Simulation summary

C5H5ClIN (P2_1/m, No. 11), -2.25% [001] uniaxial strain by evGW0@PBEsol → calculated minimum direct energy gap 4.902 eV
Rb2UO4 (rubidium monouranate) (I4/mmm, No. 139) by DD-RSH-CAM → calculated minimum direct energy gap 6.269 eV
ScBiS3 (R3c), +2% biaxial strain in the (0001) plane by SCAN+rVV10 → calculated minimum direct energy gap 1.973 eV
InS (indium(II) sulfide) (Pnnm, No. 58), +1.5% [001] uniaxial strain by r2SCAN50 → calculated minimum direct energy gap 4.861 eV; vs expt.: unstrained InS (orthorhombic, Pnnm): smallest direct gap = 2.58 eV (single crystal, 10 K, optical absorption)
Mg3Nb2O8 (C2/m, No. 12) by WC → calculated minimum direct energy gap 4.442 eV
Cu2MgSiSSe3 (Cm, No. 8) by LC-ωPBE → calculated minimum direct energy gap 6.972 eV, median optical excitation energy 11.77 eV
Sr2GaTaO6 (I4/m) by HSE06@PBE → calculated minimum direct energy gap 6.020 eV
Pb2MgSe3 (Immm, No. 71) by r²SCAN → calculated minimum direct energy gap 1.510 eV
C4H5N3Se5 (P-1, No. 2) by HSE06+D3(BJ) → calculated minimum direct energy gap 1.827 eV
beta-Zn2V2O7 (C2/m) by v2-sregTM → calculated minimum direct energy gap 2.756 eV
C18Br2F10N2S2 (P2_1/c, No. 14) by HSE12 → calculated minimum direct energy gap 3.487 eV
C8H6O4S2W (P-1, No. 2) by SOGGA → calculated minimum direct energy gap 1.944 eV
Sr2ZrO2Se2 (I4/mmm, No. 139) by mBJ → calculated minimum direct energy gap 2.484 eV
MgPb2SSe2 (Cmc2_1, No. 36) by HSE06 → calculated minimum direct energy gap 1.641 eV
RbAsH4 (C2) by HSE06 → calculated minimum direct energy gap 3.430 eV
LaScWO6 (P312, No. 149) by DD-RSH-CAM → calculated minimum direct energy gap 5.900 eV
Li2CsAsI6 (R-3, No. 148) by LDA → calculated minimum direct energy gap 2.589 eV
MgPbSSe (R3m, No. 160) by HSE06@PBE → calculated minimum direct energy gap 1.684 eV
K3Na6SbAs2O12 (I222, No. 23), constrained to the Rb3Na6SbAs2O12 lattice by r²SCAN → calculated minimum direct energy gap 3.589 eV
C2H6S6 (P2_1/c, No. 14) by HSE06+D3(BJ) → calculated minimum direct energy gap 1.644 eV, hole eff. mass (directional harmonic avg.) 2.603 m0
PbHfS3 (R-3c, No. 167) by sX-LDA → calculated minimum direct energy gap 1.700 eV
C5H4N2O2 (P2_1/m, No. 11), external pressure of 1 GPa by DD-r2SCANH → calculated minimum direct energy gap 6.094 eV
SnPt2S4Se2 (P3m1, No. 156), +0.75% (0001) biaxial strain by HSE06+D3 → calculated minimum direct energy gap 1.649 eV, strain-induced change in total energy 1.389 meV per atom, average in-plane stress (σxx + σyy)/2 (tensile > 0) 1.429 GPa
Sn6H12N3OP (R3m, No. 160) by HISS+SOC → calculated minimum direct energy gap 3.764 eV